First-principles data

According to DFT (PBE), a free-standing 2D crystal of CrBr2Cl (remark: doubtful: it includes the strain energy of another functional's geometry) has an E_form of -1.00 eV per atom.

According to LAK, Sn2InAu [P-6m2] (remark: doubtful: it includes the strain energy of another functional's geometry) has an E_form of 0.10 eV per atom.

At the PET-OMat-S (machine-learned potential) level, HfZr3Nb2C3N3 [Pm] shows an E_form of -1.26 eV per atom.

According to PBE+D3(BJ), Cu2Al3 [P-3m1] (remark: doubtful: it includes the strain energy of another functional's geometry) has an E_form of -0.13 eV per atom.

At the r2SCAN+D3(BJ) level, a free-standing 2D crystal of ordered Hf0.5Zr0.5S2 [C2/m] (1-layer slab) shows an E_form of -1.80 eV per atom.

According to PET-OMat-S (machine-learned potential), YNiPt4 [Cmmm] has an E_form of -0.68 eV per atom.

According to LAK, Pa3Sb4 [I-43d] (remark: doubtful: it includes the strain energy of another functional's geometry) has an E_form of -0.56 eV per atom.

At the DFT (PBE) level, ordered In0.25Ga0.75Sb [Pmm2] shows an E_form of -0.14 eV per atom.

At the DFT (PBEsol) level, NbTa5N6 [P-62m] shows an E_form of -1.37 eV per atom.

At the SevenNet-0 (machine-learned potential) level, RbCsTeSe4 [Cm] (remark: doubtful: it relaxed to a cell whose proportions differ from the given one's by over 8%) shows an E_form of -0.66 eV per atom.

At the DFT (PBEsol) level, Zn2PdTi [P4/mmm] shows an E_form of -0.36 eV per atom.

At the PET-OMAD-S+D3(BJ) (machine-learned potential) level, ordered In0.8Al0.2As [R3m] shows an E_form of -0.16 eV per atom.

According to DFT (PBEsol), ordered Al0.75In0.25Sb0.75As0.25 [R3m] has an E_form of -0.14 eV per atom.

According to DFT (PBE), Al6NiPt3 [P3m1] has an E_form of -0.87 eV per atom.

At the DFT (PBE) level, Mg6SeS2Te3 [P-62m] shows an E_form of -1.01 eV per atom.

At the DFT-LDA level, ordered Mg0.2Cd0.2Zn0.6Se [Imm2] (remark: doubtful: it includes the strain energy of another functional's geometry) shows an E_form of -0.73 eV per atom.

According to optB88-vdW, MgZn2O3 [Immm] (remark: doubtful: it includes the strain energy of another functional's geometry) has an E_form of -2.05 eV per atom.

According to PET-OMat-S (machine-learned potential), In3Al2PAs4 [Cm] has an E_form of -0.33 eV per atom.

According to DFT-LDA, a free-standing 2D crystal of Sc2F3Br3 [R3] (1-layer slab) (remark: doubtful: it includes the strain energy of another functional's geometry) has an E_form of -3.02 eV per atom.

At the PW91 level, Ru2LaP2 [I4/mmm] shows an E_form of -1.04 eV per atom.

According to DFT (PBEsol), ZnMg2O3 [Immm] (remark: doubtful: it includes the strain energy of another functional's geometry) has an E_form of -2.35 eV per atom.

According to rev-vdW-DF2, 3R-MoSe2 [R3m] has an E_form of -0.68 eV per atom. As measured, MoSe2 (P63/mmc) has a formation enthalpy of -234.2 kJ/mol (powder, 298.15 K, fluorine-combustion calorimetry).

According to DFT (PBEsol), ordered Sn0.2Ge1.2Si1.6Pb [Pm] (remark: doubtful: it includes the strain energy of another functional's geometry) has an E_form of 0.28 eV per atom.

At the PET-OMAD-S (machine-learned potential) level, Cd2Pb3S3Te2 [R3m] shows an E_form of -0.43 eV per atom.

According to DFT (PBEsol), Cu2O [Pn-3m] has an E_form of -0.38 eV per atom. In experiments on it, the formation enthalpy is -167 kJ/mol (Cu2O type, 298 K).

At the r2SCAN meta-GGA level, pseudobrookite Ti2MgO5 (remark: doubtful: it includes the strain energy of another functional's geometry) shows an E_form of -3.30 eV per atom. Measurements on it find a formation enthalpy of -2508.1 kJ/mol, or -3.2493 eV/atom (298 K).

At the PET-OMat-S (machine-learned potential) level, LaFe2AsN [Cmcm] shows an E_form of -0.74 eV per atom.

According to DFT (PBE), Al2Ga3InAs6 [Cm] has an E_form of -0.36 eV per atom.

At the r2SCAN meta-GGA level, ScCu2InO4 [P-3m1] shows an E_form of -1.98 eV per atom.

According to vdW-DF-cx, a sheet of Sn3S2 [P21/m] (1 layer) has an E_form of -0.22 eV per atom.

At the PBE+D3(BJ) level, Sn2Pb3GeP6 [P31m] shows an E_form of 0.12 eV per atom.

According to PET-MAD-S 1.6 (machine-learned potential), Ti2TaWN2 [P4mm] has an E_form of -0.62 eV per atom.